Simulation summary

SnAg₂AsS₄ (space group P1, no. 1); HSE06 (remark: doubtful: it includes the strain energy of another functional's geometry); formation energy per atom -0.1 eV per atom
MnFe2Si (space group Fm-3m); WC; formation energy per atom -0.4 eV per atom
NiAuSn4 (space group P4/mmm); optB88-vdW (remark: doubtful: it includes the strain energy of another functional's geometry); formation energy per atom 0.0 eV per atom
SnTaS₃Se (space group Pmc2₁, no. 26); r2SCAN+rVV10; formation energy per atom -0.6 eV per atom
CaIrO3-type MgGeO₃; LDA; formation energy per atom -2.4 eV per atom [measured: MgGeO3 (phase not stated): formation enthalpy = -1208.3 kJ/mol (298 K)]
CrGeO₂ (space group R3̄m, no. 166); RPA@r2SCAN; formation energy per atom -1.6 eV per atom
kagome FeGe; optB86b-vdW (remark: doubtful: it includes the strain energy of another functional's geometry); formation energy per atom -0.1 eV per atom
SnAgCuMgTe₄ (space group P2, no. 3), superlattice period 2 + 2; PET-MAD-S 1.6 (machine-learned potential); formation energy per atom -0.4 eV per atom
Ti2CdAu (space group Pmm2), 3 + 3 superlattice; BLYP (remark: doubtful: it includes the strain energy of another functional's geometry); formation energy per atom -0.2 eV per atom
CoHfB₃ (space group Cmcm, no. 63); vdW-DF2; formation energy per atom -0.5 eV per atom
Sr4RhAu (space group Pmmn), 2 + 2 superlattice; WC; formation energy per atom -0.3 eV per atom
InHSe (space group P1̄, no. 2); rev-vdW-DF2; formation energy per atom -0.3 eV per atom
NbTaN₂ (space group Pmm2, no. 25), superlattice period 2 + 2; r2SCAN; formation energy per atom -1.4 eV per atom
GaRhV₆ (space group Pm3̄, no. 200); PBEsol; formation energy per atom -0.3 eV per atom
Cu₂BeSiSe₄ (space group Amm2, no. 38); AM05 (remark: doubtful: it includes the strain energy of another functional's geometry); formation energy per atom -0.3 eV per atom
GaAlCu₂Co₂Ru₂ (space group P4mm, no. 99), superlattice period 1 + 1; PET-OMat-S (machine-learned potential); formation energy per atom 0.0 eV per atom
MgCaRbCsSb₂ (space group Pm, no. 6), superlattice period 2 + 2; PBEsol; formation energy per atom -0.7 eV per atom
Ag₂BaGe₂ (space group I4/mmm, no. 139); r2SCAN; formation energy per atom -0.4 eV per atom
NiCuCo₂Mo₄ (space group Pmm2, no. 25), superlattice period 2 + 2; r2SCAN+rVV10; formation energy per atom 0.2 eV per atom
CsAuSeS (space group Pmc21), 2 + 2 superlattice; PBEsol; formation energy per atom -0.6 eV per atom
Ga2AlInO4 (space group R-3m), 2 + 2 superlattice; r2SCAN; formation energy per atom -1.8 eV per atom
IrRhGe2 (space group Pmc21), 1 + 1 superlattice; r2SCAN+SOC (remark: doubtful: it includes the strain energy of another functional's geometry); formation energy per atom -0.4 eV per atom
Cr₂B₃ (space group Cmcm, no. 63); optPBE-vdW (remark: doubtful: it includes the strain energy of another functional's geometry); formation energy per atom -0.4 eV per atom
CoIr₂Mn (space group P4/mmm, no. 123); LDA (remark: doubtful: it includes the strain energy of another functional's geometry); formation energy per atom -0.1 eV per atom
Nb₄ScZrHf₂ (space group Cmm2, no. 35), superlattice period 2 + 2; HSE06; formation energy per atom 0.1 eV per atom
Al₃Zr₂ (space group Fdd2, no. 43); PBEsol; formation energy per atom -0.5 eV per atom [measured: formation enthalpy = -298 kJ/mol, or -0.6177 eV/atom (orthorhombic Al3Zr2 type (oF40), 298 K, solution calorimetry in liquid Al)]
Sn₄Ni₂Au₂PdCu (space group P3m1, no. 156), superlattice period 2 + 2; r2SCAN; formation energy per atom -0.1 eV per atom
Pt₃Zr₂Hf (space group Immm, no. 71); r2SCAN; formation energy per atom -1.2 eV per atom
GaScN₂ (space group Pmc2₁, no. 26); r2SCAN; formation energy per atom -1.2 eV per atom
TaNbPd (space group P4/nbm), 2 + 2 superlattice; TM (remark: doubtful: it includes the strain energy of another functional's geometry); formation energy per atom -0.1 eV per atom
Cu₂Ir₄TiZr (space group P4/mmm, no. 123), superlattice period 2 + 2; vdW-DF-cx (remark: doubtful: it includes the strain energy of another functional's geometry); formation energy per atom -0.5 eV per atom
FeCo2Ga (space group Fm-3m); r2SCAN; formation energy per atom -0.3 eV per atom [measured: formation enthalpy = -103 kJ/mol, or -0.267 eV per atom (give or take 0.027, at 298 K, by direct synthesis calorimetry)]